Task: estimate the PET-OMat-S (machine-learned potential) result for W2PtNi (Pmmm, orthorhombic) ((001)-plane biaxial strain: +0.5%) (remark: without LO-TO splitting).
Answer: highest phonon wavenumber at q = 0 (without LO–TO splitting) 213 1/cm

Q: What does optB88-vdW give for TaNb3C4 (Pmm2, orthorhombic) ((100)-plane biaxial strain: +1.2%)?
A: The electronic DOS in a window of about ±0.4 eV centered on the Fermi energy is 0.233 states/eV per atom.

Q: What does vdW-DF-cx give for 1T-PtSe2?
A: The volume is 20.0 A^3/atom.
In experiments on it, the volume is 20.18 Å³/atom (diffraction).

Q: What does AM05 give for Cs2TlBiCl6 (Fm-3m, cubic)?
A: The hole effective mass (harmonic mean over directions) is 0.217 mₑ.

Q: What does DFT (PBE) give for CaPbAl4Se8 (P422, tetragonal)?
A: The volumetric mass density is 4.440 g/cc, the mean NN distance is 2.533 Å, the unit cell dimension a is 7.690 Å, the unit-cell edge length c is 6.243 Å and the average Se-site bond length (2 nearest neighbors) is 2.423 Å.

Q: What does PBE+U give for CrNiSiO5 (C2/c, monoclinic)?
A: The magnetization M is 0.50 μ_B/atom.

Q: What does HSE06+D3(BJ) give for TaVO5 (Pm)?
A: The computed direct gap Eg,dir is 2.549 eV.

Task: estimate the PBE+D3(BJ) result for ZrSnSe4 (P-3m1, trigonal) ((0001)-plane biaxial strain: -1.2%).
Answer: unit cell dimension a 3.737 Å, unit-cell edge length c 24.28 Å, volumetric mass density 5.946 g/cc, mean NN distance 2.691 Å, minimum first-shell distance around Se 2.682 Å and first-shell Se bond distance (max.) 2.700 Å

Task: estimate the DFT (PBE) result for PbB2GeO6 (R-3, rhombohedral) ((0001)-plane biaxial strain: -1.5%).
Answer: strain energy Es 4.145 meV per atom and direction-averaged in-plane stress σip (positive for tension) -3.803 GPa

Q: What does DFT (r2SCAN) give for hcp Hf?
A: The lowest optical-branch frequency at the BZ center (negative for an imaginary mode) is 88.67 1/cm.

Task: estimate the PET-MAD-S 1.6 (machine-learned potential) result for Zn5S2Se2Te (R3m).
Answer: formation energy from the elements -0.83 eV/atom

Task: estimate the DFT (r2SCAN) result for GaInN2 (P3m1, trigonal).
Answer: volume 13.5 A^3/atom

Q: What does DFT (PBE) give for WTiO4 (Cmmm, orthorhombic) (+3% uniaxial deformation along [100])?
A: The unit cell dimension a is 6.885 Å, the b-axis length is 6.940 Å, the unit-cell edge length c is 2.838 Å, the volumetric mass density is 7.243 g/cc, the mean NN distance is 2.013 Å and the minimum first-shell distance around W is 2.007 Å.

Task: estimate the PET-OMAD-S (machine-learned potential) result for BaAlSi (P-6m2, hexagonal) (-1.5% biaxial strain parallel to (0001), zero out-of-plane strain).
Answer: strain energy Es 5.618 meV per atom and direction-averaged in-plane stress σip (positive for tension) -2.389 GPa

Q: What does SevenNet-l3i5 (machine-learned potential) give for 24R-SiC (pressurized to 3 GPa)?
A: The volume is 10.3 A^3/atom.
In the lab, SiC (24-layer polytype, R3m) at ambient pressure shows a volume of 10.37 Å³/atom (diffraction).

Task: estimate the WC result for RbOs2O6 (Fd-3m) (-2.25% biaxial strain in the (001) plane).
Answer: electronic DOS in a window of about ±0.4 eV centered on the Fermi energy 0.587 states/eV per atom

Task: estimate the DFT (LDA) result for CuIn (P4/mmm, tetragonal) (initial space group P4/mmm) (remark: doubtful: it includes the strain energy of another functional's geometry).
Answer: formation energy from the elements 0.13 eV/atom

Q: What does DFT (r2SCAN) give for Cd3Zn2Se5 (R3m, rhombohedral) (+1.5% biaxial strain parallel to (11-20), zero out-of-plane strain)?
A: The computed E_gap is 0.99 eV.
In experiments on Cd0.6Zn0.4Se (alloy, hexagonal wurtzite, P63mc), the band gap is 2.2 eV (film, 300 K, optical transmission).

Task: estimate the PET-OMAD-S+D3(BJ) (machine-learned potential) result for wurtzite CdS (P63mc).
Answer: volume 24.0 A^3/atom
Experimentally, it has a volume of 25.12 Å³/atom (diffraction).

Q: What does DFT (PBE) give for hexagonal-diamond Ge (P63/mmc, hexagonal) (-3% biaxial strain parallel to (0001), zero out-of-plane strain)?
A: The strain energy Es is 23.47 meV per atom and the direction-averaged in-plane stress σip (positive for tension) is -5.572 GPa.

Q: What does DFT (r2SCAN) give for SiGe2P4 (P21/m, monoclinic)?
A: The volumetric mass density is 3.091 g/cc, the mean NN distance is 2.278 Å, the unit cell dimension a is 9.853 Å, the b-axis length is 3.741 Å, the unit-cell edge length c is 9.923 Å and the β (conventional cell) is 119.2 deg.

Task: estimate the DFT (PBEsol) result for beta′-TaRu.
Answer: computed E_gap 0.00 eV

Q: What does DFT (PBE) give for Nb2O5 (Pmmn, orthorhombic)?
A: The energy per atom referenced to the I4/mmm structure is -102.8 meV per atom.

Q: What does DFT (PBEsol) give for NaBiS2 (Cmmm) (remark: doubtful: it includes the strain energy of another functional's geometry)?
A: The formation energy from the elements is -0.82 eV/atom.

Q: What does DFT (PBEsol) give for Nb4C3 (R3m, rhombohedral)?
A: The unit cell dimension a is 3.117 Å, the unit-cell edge length c is 30.48 Å, the volumetric mass density is 7.918 g/cc and the mean NN distance is 2.183 Å.

Task: estimate the revPBE result for HfGe2SiO8 (Cmm2, orthorhombic).
Answer: electron effective mass 0.35 mₑ

Task: estimate the DFT (r2SCAN) result for rock salt SrSe (Fm-3m, cubic).
Answer: unit cell dimension a 6.277 Å, volumetric mass density 4.473 g/cc, mean NN distance 3.139 Å, minimum first-shell distance around Se 3.139 Å and first-shell Se bond distance (max.) 3.139 Å
As measured, SrSe (Fm-3m) has a = 6.232 Å (NaCl type) and a density of 4.54 g/cm³.

Q: What does WC give for CsRbH2 (R-3m, rhombohedral) (remark: doubtful)?
A: The electron effective mass is 0.48 mₑ.

Q: What does DFT (PBEsol) give for delafossite CuScO2 (R-3m)?
A: The volume is 12.6 A^3/atom.
In experiments on CuScO2 (R-3m), the volume is 12.75 Å³/atom (diffraction).

Task: estimate the DFT (PBE) result for CuAl3 (P4/mmm).
Answer: volume 15.1 A^3/atom

Q: What does MACE-MPA-0 (machine-learned potential) give for Li2Co3TaO8 (R-3m)?
A: The bulk modulus is 84 GPa.

Task: estimate the DFT (r2SCAN) result for Mg3FeRh8O16 (Cm, monoclinic).
Answer: magnetization M 0.14 μ_B/atom